Formula	Space group	Case	Functional	Remark	Result	experiment
diaboleite (H<sub>4</sub>Pb<sub>2</sub>CuO<sub>4</sub>Cl<sub>2</sub>)	-	-	r2SCAN meta-GGA	-	589 nm reflectivity 12.07 %; index of refraction at 589 nm 2.065; k at 589 nm 0.002; index of refraction at 193 nm 2.206; k at 193 nm 1.263	refractive index = 1.98 (diaboleite, single crystal)
KU2S6	Immm	-	MS-B86bl	doubtful: the k-mesh, or the interpolation on it, may be too coarse	magnetic moment 0.39 μB/atom	-
rhombohedral PdNiCa<sub>2</sub>O<sub>6</sub>	#148	R-3 order with 100% unlike pairs	PBEsol+U	-	harmonic average of the effective mass of holes over crystal directions 4.544 m_0	-
SrMgAg5	I-4m2	-1% biaxial strain in the (001) plane	AM05	-	D(E) averaged from about 0.2 eV below to about 0.2 eV above E<sub>F</sub> 0.398 states/eV per atom	-
Cu2SiP2	I-42d	-	PET-OMAD-S (machine-learned potential)	-	E<sub>form</sub> -0.11 eV/atom	-
monoclinic Au<sub>3</sub>Ag<sub>2</sub>MgSr	#5	-	HSE06 hybrid DFT	-	E<sub>form</sub> -0.44 eV/atom	-
cubic CrFeSr<sub>2</sub>Se<sub>6</sub>	#225	-	DFT-LDA	doubtful: it includes the strain energy of another functional's geometry	E<sub>form</sub> -0.76 eV/atom	-
K2Cd2STeSe	Cm	-0.75% isotropic strain within the (001) plane	CHGNet 0.3.0 (machine-learned potential)	-	cell volume per atom 33.3 Å³/atom	-
monoclinic C<sub>13</sub>H<sub>10</sub>N<sub>4</sub>O<sub>5</sub>	#5	at 1.5 GPa	r2SCAN+D3(BJ)	-	cell volume per atom 8.9 Å³/atom	C13H10N4O5 (C2) at ambient pressure: volume = 9.89 Å³/atom (120 K, diffraction)
tetragonal Pt<sub>12</sub>CuMnTa<sub>2</sub>	#139	+1% biaxial strain in the (001) plane, other dimensions held	DFT (PBEsol)	-	magnetic moment 0.28 μB/atom	-
tetragonal Fe<sub>2</sub>LaC<sub>2</sub>	#139	-	DFT (PBEsol)	without LO-TO splitting	maximum zone-center phonon frequency (no LO-TO splitting) 610 cm^-1	-
hexagonal PdMgO<sub>3</sub>	#194	-	MACE-MPA-0 (machine-learned potential)	-	lowest zone-center optical phonon frequency (negative if imaginary) -92.51 cm^-1	-
Rb3KCd2Pb2	Pm	-	HSEsol	-	computed direct gap E<sub>g</sub>,dir 0.666 eV	-
Nb2MoIr3Co6	Pmmm	-2.4% biaxial strain in the (001) plane	r2SCAN meta-GGA	doubtful	cell volume per atom 12.6 Å³/atom	-
tetragonal Mn<sub>3</sub>V<sub>5</sub>	#123	-	PET-OMat-S (machine-learned potential)	-	cell volume per atom 12.2 Å³/atom	-
In2CoNiSn2	R3m	+0.8% biaxial strain in the (11-20) plane	r2SCAN meta-GGA	-	D(E) averaged from about 0.2 eV below to about 0.2 eV above E<sub>F</sub> 0.552 states/eV per atom; strain energy per atom 1.155 meV per atom; average in-plane stress (σ<sub>xx</sub> + σ<sub>yy</sub>)/2 (tensile > 0) 1.268 GPa	-
C11b AlCr<sub>2</sub>	-	at 2 GPa	r2SCAN meta-GGA	-	D(E) averaged from about 0.2 eV below to about 0.2 eV above E<sub>F</sub> 0.778 states/eV per atom; mean Fermi velocity ⟨v<sub>F</sub>⟩ 3.028 10⁵ m/s	-
orthorhombic GaU	#65	started as Cmmm	HSE06 hybrid DFT	doubtful	maximum local spin moment 2.258 μ_B	-
rhombohedral Pt<sub>2</sub>TiZrSi<sub>2</sub>	#160	-	DFT (PBEsol)	-	harmonic average of the effective mass of holes over crystal directions 0.623 m_0	-
hexagonal Ir<sub>3</sub>Cr	#194	+2.25% uniaxial strain along [0001]	MVS	-	magnetic moment 0.31 μB/atom	-
LaTeSe2O	P4/nmm, No. 129	-	r2SCAN meta-GGA	-	cell parameter a 4.151 angstrom; unit cell dimension c 13.88 angstrom; calculated density 6.116 g/cm3; mean NN distance 2.570 angstrom	-
Nb6InGa	Pm-3	+2.4% uniaxial strain along [111]	r2SCAN meta-GGA	-	cell volume per atom 18.0 Å³/atom	-
MgCdBeZnS4	I-4	-	DFT (PBEsol)	-	cell volume per atom 19.8 Å³/atom	-
monoclinic NiCo<sub>2</sub>Fe	#10	-	SCAN+rVV10	-	D(E) averaged from about 0.2 eV below to about 0.2 eV above E<sub>F</sub> 0.671 states/eV per atom; mean Fermi velocity ⟨v<sub>F</sub>⟩ 3.589 10⁵ m/s; spin polarisation of the electronic states near the Fermi level -60.43 %; maximum local spin moment 2.897 μ_B	-